Crystal, Symmetry, System, experiment, Functional, Mean atomic volume [Å^3/atom]
Al3Ga2P5, R3m, at 2 GPa, -, GGA-PBEsol, 20
In2Ga2AlSb5, I-4m2, -, -, GGA-PBEsol, 31
LiAgZnSiSe4, I-4, -, -, r²SCAN-L, 23
Pt2Te, P63/mmc, +4.5% uniaxial strain along [1-100], -, r2SCAN meta-GGA, 20
6H-SiC, P63mc, -0.5% biaxial strain in the (10-10) plane, "unstrained SiC (6-layer polytype, P63mc): volume = 10.36 Å³/atom (diffraction)", GGA-PBEsol, 10
Tl2HgCdCl2, P-4m2, -, -, HSE12, 31
CuAgCdSnS2Se2, P1, -, -, AM05, 24
Al2AsSb, R-3m, -, -, SOGGA11, 21